Q: What does DFT-PBEsol give for the (110) facet of Na3Cl2Br in I4/mmm (11.4 Å thin film)?
A: The ionization potential is 6.53 eV.

In the lab, Bi2O2Se (I4/mmm) shows a = 3.88, c = 12.16 Å (tetragonal layered).
Task: estimate the DFT-PBEsol result for Bi2O2Se in I4/mmm.
Answer: a 3.871 Å and lattice parameter c 12.14 Å

Task: estimate the PET-MAD-S 1.6 (machine-learned potential) result for the (110) facet of zinc-blende GaSb (10.8 Å thin film).
Answer: surface energy γ 0.58 J m-2

Task: estimate the DFT (LDA) result for Sr2RuSnO6 in I4/m (remark: not the ground state).
Answer: atomic volume 12.2 Å^3/atom

Q: What does DFT-PBEsol give for the (010) surface of marcasite FeTe2 in Pnnm (6.2 Å film) (remark: doubtful)?
A: The density of states N(E) averaged over approximately E_F ± 0.2 eV is 0.887 states/eV per atom.

Q: What does DFT-PBE give for the (110) facet of PbGe in F-43m (6.8 Å thin film)?
A: The density of states N(E) averaged over approximately E_F ± 0.2 eV is 0.427 states/eV per atom.

In experiments on In (I4/mmm), the mean surface energy is 0.63 J/m² (generally measured just below the melting point).
Task: estimate the DFT-PBEsol result for the (001) facet of bcc In (7.4 Å thin film).
Answer: surface energy γ 0.47 J m-2

Q: What does DFT-PBEsol give for the (100) surface of Y2Sc2InN5 in C2/m (19.1 Å film)?
A: The ⟨d_NN⟩ is 2.190 Å, the film thickness t from the outermost nuclear positions is 17.72 Å and the minimum nearest-neighbour distance is 2.007 Å.

Task: estimate the SevenNet-0 (machine-learned potential) result for the (001) facet of B20 CoGe in P213 (6.9 Å thin film).
Answer: surface energy γ 0.97 J m-2

Task: estimate the DFT-PBEsol result for Al2B2SbP3 in Fmm2.
Answer: calculated density 3.486 g/cc, ⟨d_NN⟩ 2.142 Å, a 7.104 Å, b-axis length 7.254 Å, lattice parameter c 10.73 Å and average nearest-neighbor distance around Sb (CN = 4) 2.434 Å

When GeSe (Pnma) is measured, the volume is 22.57 Å³/atom (diffraction).
Q: What does DFT-PBEsol give for rhombohedral GeSe in R3m?
A: The atomic volume is 22.4 Å^3/atom.

Q: What does WC give for the (110) facet of YPbPSe in P4/mmm (11.8 Å thin film) (remark: doubtful: it includes the strain energy of another functional's geometry)?
A: The surface energy γ is 0.46 J m-2.